Crystal & Space group & System & Theory & Result & expt. \\
\hline
pyrochlore yttrium dititanate & - & gap: HSE06, wavelength: 589, thickness: 500 & r²SCAN with independent particles and HSE06's gap & variation of the optical absorption onset with polarisation 0.00 eV; linear absorption coefficient at a wavelength of 589 nm 0.00 per μm; photovoltaic efficiency limit for an absorber thickness of 500 nm 0.0 %; electronic contribution to the relative permittivity at the independent-particle level 4.74; Abbe's number 25.1 & - \\
Sr$_{3}$Si$_{2}$As$_{4}$ & C2/c & gap: HSE06, wavelength: 589, thickness: 500 & r²SCAN with independent particles and HSE06's gap & variation of the optical absorption onset with polarisation 0.13 eV; linear absorption coefficient at a wavelength of 589 nm 5.84 per μm; photovoltaic efficiency limit for an absorber thickness of 500 nm 19.0 %; electronic contribution to the relative permittivity at the independent-particle level 8.46 & - \\
strontium aluminum tantalate (Sr$_{2}$AlTaO$_{6}$) & P4/mmm & gap: own, wavelength: 589, thickness: 500 & r²SCAN with independent particles and r²SCAN0's gap & variation of the optical absorption onset with polarisation 0.03 eV; linear absorption coefficient at a wavelength of 589 nm 0.00 per μm; photovoltaic efficiency limit for an absorber thickness of 500 nm 0.0 %; electronic contribution to the relative permittivity at the independent-particle level 3.69; Abbe's number 49.3 & - \\
chalcopyrite CuBSe2 & I-42d & gap: HSE06, wavelength: 589, thickness: 500 & r²SCAN+rVV10 with independent particles and HSE06's gap & variation of the optical absorption onset with polarisation 0.04 eV; linear absorption coefficient at a wavelength of 589 nm 0.00 per μm; photovoltaic efficiency limit for an absorber thickness of 500 nm 3.0 %; electronic contribution to the relative permittivity at the independent-particle level 8.11 & - \\
spinel ZnGa2O4 & Fd-3m & gap: HSE06, wavelength: 589, thickness: 500 & r²SCAN with independent particles and HSE06's gap & variation of the optical absorption onset with polarisation 0.00 eV; linear absorption coefficient at a wavelength of 589 nm 0.00 per μm; photovoltaic efficiency limit for an absorber thickness of 500 nm 0.0 %; electronic contribution to the relative permittivity at the independent-particle level 3.51; Abbe's number 45.7 & electronic permittivity = 3.78 (single crystal, infrared ellipsometry) \\
Ca$_{5}$Ga$_{2}$As$_{6}$ & Pbam & gap: HSE06, wavelength: 1100, thickness: 500 & r²SCAN with independent particles and HSE06's gap & variation of the optical absorption onset with polarisation 0.09 eV; linear absorption coefficient at a wavelength of 1100 nm 0.23 per μm; photovoltaic efficiency limit for an absorber thickness of 500 nm 14.7 %; electronic contribution to the relative permittivity at the independent-particle level 10.21 & - \\
CdZn4Se5 & I-4m2 & - & r²SCAN with independent particles and HSE06's gap & variation of the optical absorption onset with polarisation 0.07 eV; electronic contribution to the relative permittivity at the independent-particle level 6.12 & - \\
CdTi2O5 & Cmcm & gap: HSE06, wavelength: 589, thickness: 500 & r²SCAN with independent particles and HSE06's gap & variation of the optical absorption onset with polarisation 0.46 eV; linear absorption coefficient at a wavelength of 589 nm 0.00 per μm; photovoltaic efficiency limit for an absorber thickness of 500 nm 0.0 %; electronic contribution to the relative permittivity at the independent-particle level 3.65; Abbe's number 32.8 & - \\
Bi$_{2}$W$_{3}$O$_{12}$ & P2$_{1}$/c & gap: HSE06, wavelength: 589, thickness: 500 & r²SCAN with independent particles and HSE06's gap & variation of the optical absorption onset with polarisation 0.12 eV; linear absorption coefficient at a wavelength of 589 nm 0.00 per μm; photovoltaic efficiency limit for an absorber thickness of 500 nm 0.0 %; electronic contribution to the relative permittivity at the independent-particle level 4.72; Abbe's number 24.5 & - \\
chalcostibite copper antimony disulfide & - & - & r²SCAN+rVV10 with independent particles and HSE06's gap & variation of the optical absorption onset with polarisation 0.09 eV; electronic contribution to the relative permittivity at the independent-particle level 11.21; linear absorption coefficient at a wavelength of 589 nm 7.42 per μm & - \\
K$_{2}$CuSb & Cmcm & gap: HSE06, wavelength: 589, thickness: 500 & r²SCAN with independent particles and HSE06's gap & variation of the optical absorption onset with polarisation 0.38 eV; linear absorption coefficient at a wavelength of 589 nm 0.52 per μm; photovoltaic efficiency limit for an absorber thickness of 500 nm 15.3 %; electronic contribution to the relative permittivity at the independent-particle level 6.35 & - \\
Th2S3-type titanium(III) oxide & - & - & r²SCAN with independent particles and HSE06's gap & variation of the optical absorption onset with polarisation 0.48 eV; electronic contribution to the relative permittivity at the independent-particle level 13.35; photovoltaic efficiency limit for an absorber thickness of 500 nm 24.1 %; linear absorption coefficient at a wavelength of 589 nm 37.24 per μm & Ti2O3 (R-3c): electronic permittivity = 31.2 (in the basal plane, IR reflectance oscillator fit) \\
LiSiBO$_{4}$ & I$\bar{4}$ & gap: HSE06, wavelength: 589, thickness: 500 & r²SCAN+rVV10 with independent particles and HSE06's gap & variation of the optical absorption onset with polarisation 0.16 eV; linear absorption coefficient at a wavelength of 589 nm 0.00 per μm; photovoltaic efficiency limit for an absorber thickness of 500 nm 0.0 %; electronic contribution to the relative permittivity at the independent-particle level 2.54; Abbe's number 97.4 & - \\
iron(II) titanate (FeTiO$_{3}$) & P$\bar{1}$ & gap: own, wavelength: 589, thickness: 500 & r²SCAN+U with independent particles and r²SCAN+U's gap & variation of the optical absorption onset with polarisation 0.02 eV; linear absorption coefficient at a wavelength of 589 nm 4.18 per μm; photovoltaic efficiency limit for an absorber thickness of 500 nm 20.3 %; electronic contribution to the relative permittivity at the independent-particle level 5.73 & - \\
orthorhombic dicalcium silicide & - & gap: HSE06, wavelength: 589, thickness: 500 & r²SCAN with independent particles and HSE06's gap & variation of the optical absorption onset with polarisation 0.51 eV; linear absorption coefficient at a wavelength of 589 nm 48.48 per μm; photovoltaic efficiency limit for an absorber thickness of 500 nm 17.0 %; electronic contribution to the relative permittivity at the independent-particle level 12.69 & - \\
Ag$_{2}$Al$_{2}$TeSe$_{3}$ & C2 & - & r²SCAN with independent particles and HSE06's gap & variation of the optical absorption onset with polarisation 0.32 eV; electronic contribution to the relative permittivity at the independent-particle level 6.30; photovoltaic efficiency limit for an absorber thickness of 500 nm 14.6 %; linear absorption coefficient at a wavelength of 589 nm 0.00 per μm & - \\